DFT results

4H-SiC, ε_biax = -2.4% in the (0001) plane | DFT (PBEsol) (remark: without LO-TO splitting) | top optical phonon: 932 cm⁻¹ [observed: unstrained SiC (3-layer polytype, F-43m): highest zone-centre phonon = 795 cm⁻¹ (Raman)]
trigonal Al3 N1 P2 [P3m1], in the unit cell of Ga₃NP₂ | DFT (PBE) | mean distance to the nearest neighbour: 2.163 Å | mean distance from the Al site to its first shell of neighbours: 2.245 Å
GaAl5P3As3 [P3m1], at 4 GPa | GFN1-xTB (tight binding) | volume: 20.6 Å³ per atom
tetragonal Co3 Cu2 Fe2 Pt7 [P4mm] | SevenNet-0 (machine-learned potential) | bulk modulus: 191 GPa